C18H8N4S2 (C2/m, No. 12)
functional: r²SCAN+D3(BJ)
computed electronic band gap: 0.69 eV

SiGe9 (I-4m2)
functional: DFT-PBEsol
computed electronic band gap: 0.23 eV

Al3NO7 (R3m, No. 160)
functional: DFT-HSE06
computed electronic band gap: 4.43 eV

NaCaAs (F-43m, No. 216), in the unit cell of NaCaP
functional: r²SCAN50
computed electronic band gap: 4.57 eV

InGaS3 (P61, No. 169), P = 4.5 GPa
functional: GLLB-SC
computed electronic band gap: 3.92 eV
lab value: InGaS3 (P61) at ambient pressure: band gap = 2.73 eV (imaging spectroscopic ellipsometry)

Sr6AsP2At3 (C2/m)
functional: r²SCANh
computed electronic band gap: 2.44 eV

ordered Cs0.25Rb0.25Li0.5Br (Imm2, No. 44)
functional: DD-PBE0
computed electronic band gap: 6.94 eV

NbNi2Zn3 (P4/mmm, No. 123)
functional: DFT-PBEsol
computed electronic band gap: 0.00 eV

Hf6InGaN (P3m1, No. 156)
functional: WC
computed electronic band gap: 0.00 eV

SrZnYTaO6 (F-43m)
functional: PBEsol+U
computed electronic band gap: 2.81 eV

C8H6O2 (P21/c, No. 14)
functional: HSE06+D3
computed electronic band gap: 3.80 eV

TaW3Se8 (Pmm2, No. 25), +1.6% (010) biaxial strain
functional: rev-vdW-DF2
computed electronic band gap: 0.00 eV